{"compound": "rhombohedral copper gallium sulfide (CuGaS2)", "space_group": "R-3m, No. 166", "system": "+1.5% biaxial strain in the (0001) plane", "method": "GGA-PBEsol", "volume per atom [Å³/atom]": 15.5, "lab value": "unstrained CuGaS2 (I-42d): volume 18.72 Å³/atom (diffraction)"}
{"compound": "NbPtSe2Te2", "space_group": "P2/m", "method": "rev-vdW-DF2", "ΔHf [eV atom⁻¹]": -0.36}
{"compound": "monoclinic In2GeSiO7", "space_group": "Cm, No. 8", "system": "+1.5% uniaxial strain along [100], other dimensions held", "method": "PBE0@PBE", "theoretical E_gap [eV]": 4.89}
{"compound": "LaYCuO4", "space_group": "Aem2", "system": "+2.4% biaxial strain in the (010) plane, other dimensions held", "method": "GGA-PBE", "nearest-neighbor distance averaged over all atoms [Å]": 2.120, "shortest La–X distance (X in the first shell) [Å]": 2.261, "longest La–X distance (X = first-shell neighbor) [Å]": 2.996}
{"compound": "rhombohedral intermetallic FePd", "space_group": "R-3m, No. 166", "system": "at 3 GPa", "method": "AM05", "average DOS within approximately ±0.2 eV of the Fermi level [states/eV per atom]": 0.834, "average electron speed at the Fermi level [10⁵ m/s]": 3.947, "spin polarization P close to the Fermi level [%]": -66.26, "highest spin moment of any atom [μ_B]": 2.839, "lab value": "FePd (P4/mmm) at ambient pressure: ordered moment 3.01 μB (for Fe, extrapolated from room temperature to 0 K, by neutron diffraction)"}
{"compound": "PdCuAuSn", "space_group": "Pmm2", "system": "-3.6% biaxial strain in the (100) plane", "method": "r2SCAN meta-GGA", "average DOS within approximately ±0.2 eV of the Fermi level [states/eV per atom]": 0.325, "elastic strain energy [meV atom⁻¹]": 22.38, "average in-plane stress (tensile positive) [GPa]": -6.556}
{"compound": "tetragonal lanthanum scandium aluminum oxide (La2ScAlO6)", "space_group": "P4/mmm, No. 123", "system": "at 10 GPa", "method": "GGA-PBEsol", "theoretical min. direct gap [eV]": 3.028}
{"compound": "cubic Ge3N4", "space_group": "I-43d, No. 220", "method": "DFT-LDA", "ΔHf [eV atom⁻¹]": -0.29, "lab value": "Ge3N4 (phase not stated): formation enthalpy -65.3 kJ/mol (298 K)"}
{"compound": "tetragonal ordered Ba0.5Ca0.5TiO3", "space_group": "P4/mmm, No. 123", "system": "-0.8% biaxial strain in the (110) plane", "method": "rigid-ion Morse (force field)", "elastic strain energy [meV atom⁻¹]": 1.741, "average in-plane stress (tensile positive) [GPa]": -2.909}
{"compound": "orthorhombic cadmium manganese oxide (CdMn2O4)", "space_group": "Fddd, No. 70", "method": "revPBE", "theoretical min. direct gap [eV]": 1.031}
{"compound": "trigonal AlB3N4", "space_group": "P3m1, No. 156", "system": "-1% biaxial strain in the (11-20) plane", "method": "GGA-PBE", "volume per atom [Å³/atom]": 7.0}
{"compound": "tetragonal manganese platinum nickel nitride (Mn6PtNiN2)", "space_group": "P4/mmm, No. 123", "method": "RPBE", "average DOS within approximately ±0.2 eV of the Fermi level [states/eV per atom]": 1.180}
{"compound": "monoclinic Si3CGe2", "space_group": "Cm, No. 8", "system": "+1% biaxial strain in the (010) plane", "method": "GFN1-xTB (tight binding)", "average DOS within approximately ±0.4 eV of the Fermi level [states/eV per atom]": 0.137, "elastic strain energy [meV atom⁻¹]": 2.313, "average in-plane stress (tensile positive) [GPa]": 1.974}
{"compound": "trigonal vanadium tin sulfide (VSn2S6)", "space_group": "P-3m1, No. 164", "system": "-1% uniaxial strain along [11-20]", "method": "PBE+D3(BJ)", "net magnetic moment μ [μB/atom]": 0.11}
{"compound": "CO2", "space_group": "P3221", "system": "at 2.5 GPa", "method": "GGA-PBEsol", "volume per atom [Å³/atom]": 7.1, "lab value": "CO2 (Pa-3) at ambient pressure: volume 14.82 Å³/atom (150 K, diffraction)"}
{"compound": "rhombohedral calcium zinc oxide (CaZnO2)", "space_group": "R-3m, No. 166", "method": "MACE-MPA-0 (machine-learned potential)", "VRH shear modulus G [GPa]": 41.00, "Young's modulus E in the Hill approximation [GPa]": 111.7, "elastic stiffness c11 [GPa]": 208.3, "elastic stiffness c12 [GPa]": 112.6, "elastic stiffness c13 [GPa]": 79.93, "elastic stiffness c33 [GPa]": 251.0}
{"compound": "trigonal CrWCN", "space_group": "P3m1, No. 156", "method": "GGA-PBEsol", "volume per atom [Å³/atom]": 9.2}
{"compound": "orthorhombic scandium aluminum nitride (Sc4Al3N7)", "space_group": "Immm, No. 71", "system": "-1.2% biaxial strain in the (001) plane", "method": "MACE-MPA-0 (machine-learned potential)", "volume per atom [Å³/atom]": 10.1}
{"compound": "orthorhombic ordered Mg0.375Cd0.375Zn0.25O", "space_group": "Pmm2, No. 25", "system": "+3% biaxial strain in the (001) plane", "method": "r2SCAN meta-GGA", "lattice parameter a [Å]": 3.197, "lattice parameter b [Å]": 9.147, "unit-cell parameter c [Å]": 6.207, "density [g/cm³]": 6.121, "nearest-neighbor distance averaged over all atoms [Å]": 2.153, "shortest Mg–X distance (X in the first shell) [Å]": 2.104}
{"compound": "monoclinic intermetallic Cu3In5", "space_group": "Pm, No. 6", "method": "PET-OMat-S (machine-learned potential)", "ΔHf [eV atom⁻¹]": 0.07}
{"compound": "tetragonal ordered Ba0.5Sr0.5TiO3", "space_group": "P4mm, No. 99", "system": "-1.5% biaxial strain in the (001) plane", "method": "optB88-vdW", "volume per atom [Å³/atom]": 12.7}
{"compound": "orthorhombic SnHgSeTe", "space_group": "Pmm2, No. 25", "method": "PET-MAD-S 1.6 (machine-learned potential)", "remark": "without LO-TO splitting", "highest optical phonon frequency at Γ [cm⁻¹]": 142}
{"compound": "orthorhombic strontium manganese titanium selenide (SrMnTiSe4)", "space_group": "Imma, No. 74", "method": "GGA-PBEsol", "average DOS within approximately ±0.4 eV of the Fermi level [states/eV per atom]": 0.271, "spin polarization P close to the Fermi level [%]": 50.88, "highest spin moment of any atom [μ_B]": 4.064}
{"compound": "tetragonal gallium aluminum nitride (GaAl2N3)", "space_group": "I-4m2, No. 119", "method": "GLLB-SC", "theoretical E_gap [eV]": 5.09, "lab value": "GaAl2N3 (alloy, P63mc): band gap 4.87 eV (film, optical transmittance and reflectance)"}
{"compound": "cubic nickel oxide (NiO)", "space_group": "Fm-3m, No. 225", "system": "-0.75% biaxial strain in the (001) plane", "method": "LDA (VWN)", "remark": "not the ground state", "average DOS within approximately ±0.2 eV of the Fermi level [states/eV per atom]": 0.946, "average electron speed at the Fermi level [10⁵ m/s]": 4.127, "highest spin moment of any atom [μ_B]": 0.000, "lab value": "unstrained NiO (Fm-3m): ordered moment 2 μB (for Ni, bulk)"}
{"compound": "tetragonal mercury indium aluminum telluride (HgInAlTe4)", "space_group": "I-4, No. 82", "method": "PET-OMAD-S (machine-learned potential)", "volume per atom [Å³/atom]": 32.7}
{"compound": "B4 MgO", "system": "at 3 GPa", "method": "WC", "direction-averaged hole mass mh (harmonic mean) [m_e]": 0.858}
{"compound": "Cu3Sn", "space_group": "P63/mmc", "system": "-2% biaxial strain in the (0001) plane", "method": "DFT-LDA", "average DOS within approximately ±0.2 eV of the Fermi level [states/eV per atom]": 0.252, "average in-plane stress (tensile positive) [GPa]": -4.216}
{"compound": "tetragonal ordered PbZr0.5Ti0.5O3", "space_group": "P4/mmm, No. 123", "method": "GGA-PBEsol", "remark": "doubtful", "conduction-band effective mass [m_e]": 0.75}
{"compound": "orthorhombic ordered Mg0.25Hg0.5Zn0.25O", "space_group": "Pmmm, No. 47", "system": "at 16 GPa", "method": "r2SCAN meta-GGA", "average DOS within approximately ±0.2 eV of the Fermi level [states/eV per atom]": 0.118}
{"compound": "orthorhombic hafnium zirconium tantalum silicide (Hf2ZrTaSi4)", "space_group": "Pmmm, No. 47", "system": "at 12 GPa", "method": "GGA-PBE", "lattice parameter a [Å]": 3.757, "lattice parameter b [Å]": 4.531, "unit-cell parameter c [Å]": 7.494, "density [g/cm³]": 9.652, "nearest-neighbor distance averaged over all atoms [Å]": 2.647, "average nearest-neighbor distance at the 12-coordinate Zr site [Å]": 2.838}
{"compound": "CrTiZrN3", "space_group": "Imm2", "system": "-1% biaxial strain in the (001) plane", "method": "SevenNet-0 (machine-learned potential)", "elastic strain energy [meV atom⁻¹]": 2.302, "average in-plane stress (tensile positive) [GPa]": -3.480}